Simulation summary

When tetragonal Ca2ScTaO6 in P4/mmm is calculated with MS2, the calculated band gap is 2.1 eV.
We ran r2SCAN on YGa in Cmcm (+2% uniaxial strain along [100], other dimensions held) and found that its calculated band gap is 0.0 eV.
When monoclinic Cu3AlGa2Te6 in Cm (Cm atomic arrangement with 40% mixed pairs) is calculated with HSE06, the calculated band gap is 0.0 eV.
We ran HSE06 on cubic Zn2SiSe4 in Fd-3m and found that its calculated band gap is 0.3 eV.
We ran HSE03 on tetragonal Mn2CoGe in P4/mmm (remark: doubtful: it relaxed to a cell whose proportions differ from the given one's by over 8%) and found that its calculated band gap is 0.0 eV.
In experiments on CaSnS3 (orthorhombic, Pnma), the band gap is 1.72 eV (film). We ran PBEsol on orthorhombic CaSnS3 in Cmcm and found that its calculated band gap is 0.4 eV.
Experiment gives C4H10N2O4 (P212121) an optical gap of 5.1 eV (single crystal, UV-vis absorbance and diffuse reflectance edge). When orthorhombic C4H10N2O4 in P212121 is calculated with HSE06+D3(BJ), the calculated band gap is 6.6 eV.
We ran r2SCAN on monoclinic SnMoTe4 in Cm and found that its calculated band gap is 0.0 eV.
We ran LDA on tetragonal ordered SnS0.5Te0.5 in P4/mmm (same cell size and shape as Pb2STe) and found that its calculated band gap is 0.0 eV.
We ran HSE06 on AgCu2Bi4 in R-3m (at 6 GPa) and found that its calculated band gap is 0.0 eV.
When Au2CdGeSe3Te in Cm is calculated with HSE06, the calculated band gap is 0.4 eV.
When unstrained Bi2Se3 (tetradymite, R-3m) is measured, the band gap is 0.27 eV (298 K). When alpha-bismuth selenide (uniaxial strain ∥ [11-20]: -0.5%) is calculated with HSE06+D3, the calculated band gap is 0.9 eV.
We ran rMS-RPBEl on Rh3Au5 in I-4m2 and found that its calculated band gap is 0.0 eV.
We ran HSEsol on tetragonal Cu4AgAl5 in P4/mmm (uniaxial strain ∥ [110]: -2.4%) (remark: doubtful: it relaxed to a cell whose proportions differ from the given one's by over 8%) and found that its calculated band gap is 0.0 eV.
We ran HSE06 on BaNaBiS3 in P21/m and found that its calculated band gap is 2.0 eV.
When Pb4CdS3Se2 in R3m (-0.75% biaxial strain in the (11-20) plane) is calculated with HSE06, the calculated band gap is 1.0 eV.